Ge$_{5}$Si$_{7}$ (space group Pmm2, No. 25), P replacing Si (P$_{\mathrm{Si}}$) (site 3 of 7), 1 in 28; HSE06; theoretical widest gap near the Fermi level: 0.873 eV; theoretical gap between filled and empty levels: 0.000 eV
Y$_{4}$Zn$_{2}$Ge$_{2}$AsN$_{7}$ (space group Cm, No. 8), close pair; DD-r2SCANH; theoretical widest gap near the Fermi level: 1.654 eV; theoretical gap between filled and empty levels: 1.654 eV
clinopyroxene MgGeO3 (space group C2/c); TM; theoretical widest gap near the Fermi level: 2.942 eV; theoretical gap between filled and empty levels: 2.942 eV; vs experimental value: MgGeO3 (Pbca): optical gap 5.68 eV (polycrystal, 295 K, diffuse reflectance)
alpha-MoTe$_{2}$, Al replacing Mo (Al$_{\mathrm{Mo}}$), 1 in 8; HSE06 (remark: doubtful: the run may have ended in a false, metastable or unconverged electronic or spin state); theoretical widest gap near the Fermi level: 0.408 eV; theoretical gap between filled and empty levels: 0.000 eV; net spin moment of the cell: 1 μB; largest spin moment on one atom: 0.298 μB; vs experimental value: undoped MoTe2 (2H, P63/mmc): band gap 1.0 eV
Ca2Nb2O7 (space group Fd-3m); HSE06; theoretical widest gap near the Fermi level: 2.924 eV; theoretical gap between filled and empty levels: 2.924 eV; vs experimental value: Ca2Nb2O7 (phase not stated): band gap 4.3 eV (powder)
Zn$_{3}$S$_{2}$Te (space group R3m, No. 160), neutral interstitial O atom (O$_{\mathrm{i}}$), 24-atom cell; r2SCAN0; theoretical widest gap near the Fermi level: 2.304 eV; theoretical gap between filled and empty levels: 2.304 eV
Ga$_{5}$Al$_{3}$P$_{8}$ (space group Pm, No. 6), N replacing P (N$_{\mathrm{P}}$) (site 1 of 8), 1 in 16; LDA; theoretical widest gap near the Fermi level: 0.379 eV; theoretical gap between filled and empty levels: 0.379 eV
InGa$_{4}$AsSb$_{4}$ (space group Cm, No. 8), neutral As-on-Sb antisite (As$_{\mathrm{Sb}}$) (site 3 of 4), 30-atom cell; HSE06; theoretical widest gap near the Fermi level: 0.361 eV; theoretical gap between filled and empty levels: 0.361 eV